Computed values

compound	space group	system	theory	calculated minimum direct band gap [eV]	expt.
AlBNP	P3m1	-	DFT-HSE06	2.165	-
O3PbRb2	Cmc21	constrained to the Cs2PbO3 lattice	vdW-DF-cx	1.165	-
alpha-SeSn	-	+2.25% [010] uniaxial strain, lateral dimensions fixed	DFT (LDA)	0.716	unstrained SeSn (orthorhombic, Pnma): smallest direct gap = 1.2 eV (300 K)
HfO5W	I4mm	under 9 GPa	DFT-PBE	1.736	-
Au2CsRb	Fm-3m	-	rev-vdW-DF2	1.592	-
Hf3O8Zr	Amm2	-	DFT-PBE	4.451	-
AlGa2InS6	Cm	-	PBEsol+D3(BJ)	1.014	-
GeHf2O8Zr	C2/m	-	HSE06@PBE	3.506	-
CdSiO3	R32	-	HSE06@PBE	3.900	CdSiO3 (P21/c): band gap = 5.1 eV (powder, 10 K, synchrotron UV-VUV luminescence excitation edge)
AsBiClCu	R3m	under 3 GPa	PBE+D3(BJ)	0.892	-
GeO4Th	I41/a	+1.5% biaxial strain parallel to (001)	HSE03	5.637	-
GeSSe	-	sheet, +1.2% in-plane uniaxial strain perpendicular to the shortest lattice vector	DFT-HSE06	1.388	-